Simulation summary

formula; method; volume [Å³/atom]; experiment
cubic O3SrTi; optB88-vdW; 12.1; volume = 11.91 Å³/atom (diffraction)